crystal & space group & system & lab value & method & remark & result \\
\hline
Zr$_4$BN & #74 & - & - & DFT-r2SCAN & - & V/N 17.6 Å^3/atom \\
LiCuMn5Te8 & P-42m & - & - & DFT-r2SCAN & - & calculated density 4.97 g/cc; formation energy ΔE$_{cp}$ relative to the most competing phases 127 meV/atom; cohesive energy 3.07 eV per atom; DOS(E$_F$) 0.41 per eV per atom \\
Th$_2$Ge$_2$NbN$_7$ & #113 & - & - & Meep, on r2SCAN with the gap of HSE06 & - & efficiency of one zone of a flat lens at a wavelength of 532 nm 67 % \\
V$_4$BP$_3$ & #194 & - & - & DFT-r2SCAN & - & ΔE$_f$ -0.82 eV per atom \\
ordered K$_{1.5}$Na$_{1.5}$Bi & #115 & - & - & r2SCAN+rVV10, at 300 K with vibrations & - & equilibrium volume at 300 K (r2SCAN + phonons) 33.18 Å^3/atom \\
Cr$_3$Li$_8$Si$_6$F$_6$ & #139 & (114) slab & - & DFT-r2SCAN & - & surface energy per unit area 0.89 J m⁻² \\
half-Heusler BiNiLu & #216 & (110) slab, without spin polarization & - & DFT-r2SCAN & - & surface energy per unit area 1.27 J m⁻² \\
Mg$_3$Sc$_2$N & #164 & - & - & DFT-r2SCAN & - & magnetic moment per atom 0.00 Bohr magnetons per atom \\
GaAuK$_2$ & #160 & - & - & r2SCAN+rVV10 & - & unscreened plasma frequency along a 5.46 eV; b-axis plasma energy ħω_p 5.46 eV; ω$_p$ (E ∥ c) 3.10 eV; highest Drude plasma frequency along any direction 5.46 eV \\
Ti$_3$Sr$_3$O$_8$ & #65 & double counting: following, bands: r2scan, kelvin: 600, wavelength: 633 & - & r2SCAN+DMFT at 600 K with no U on the anions, paramagnetic, from the conductivity under 0.5 eV & - & DMFT plasma energy from the partial conductivity sum rule with a cutoff of 0.5 eV 2.55 eV \\
beryllium telluride & #186 & - & - & PBEsol, with the gap widened to HSE06's & - & electronic dielectric constant with a scissor shift to the HSE06 band gap 6.8; ε$_{static}$ (E$_g$ widened to the HSE06 value) 8.0 \\
Ta$_2$SnIn$_2$O$_6$ & #63 & - & - & r2SCAN+rVV10 & - & calculated density 7.47 g/cc; formation energy ΔE$_{cp}$ relative to the most competing phases 100 meV/atom; cohesive energy 6.07 eV per atom; DOS(E$_F$) 0.10 per eV per atom \\
YTaRu4SnGe & P4/mmm & - & - & DFT-r2SCAN & - & formation energy ΔE$_{cp}$ relative to the most competing phases 86 meV/atom; cohesive energy 5.99 eV per atom \\
TiP2O7 & Pc & start: r²SCAN & - & GW (G0W0@r2SCAN) & - & theoretical E$_{gap}$ 6.48 eV \\
GaIn$_2$ScCa$_2$O$_8$ & #12 & - & - & HSE06, with r2SCAN's spin-orbit correction & - & theoretical energy gap of the photodiode's absorbing layer 3.94 eV \\
Co$_{20}$CrHf$_2$B$_6$ & #225 & - & - & DFT-r2SCAN & the magnetic order is undecided & magnetic moment per atom 0.98 Bohr magnetons per atom \\
Rh2WO6 & P42/mnm & - & - & r2SCAN+U & - & shear modulus of elasticity 92 GPa; Young's modulus E 246 GPa \\
Ga$_5$CoCu$_{14}$S$_{20}$ & #82 & - & - & DFT-r2SCAN & - & calculated density 4.48 g/cc; formation energy ΔE$_{cp}$ relative to the most competing phases 8 meV/atom; cohesive energy 3.83 eV per atom; DOS(E$_F$) 0.64 per eV per atom \\
V5WSi2 & P-4 & - & - & DFT-r2SCAN & the magnetic order is undecided & maximum on-site magnetic moment 0.19 μB; saturation magnetic polarisation J$_s$ 0.00 T; Fermi-level spin polarization magnitude 3 %; energy of the lowest non-ferromagnetic order relative to the ferromagnetic state 0.0 meV per magnetic atom \\
NbNpO$_6$ & #148 & - & - & DFT-HSE06 & - & theoretical E$_{gap}$ 2.50 eV \\
CrCaP$_2$O$_7$ & #14 & - & CrCaP2O7 (P-1): volume = 11.85 Å³/atom (diffraction) & r2SCAN+U & - & V/N 12.2 Å^3/atom \\
NbCo$_2$Ac$_3$O$_9$ & #14 & - & - & r2SCAN+U & - & magnetic moment per atom 0.00 Bohr magnetons per atom \\
GaAl4 & R-3m & - & - & revTPSS & - & ΔE$_f$ -0.01 eV per atom \\
Pt2TiO4 & I41/amd & (103) surface & - & r2SCAN+U & - & surface energy per unit area 0.95 J m⁻² \\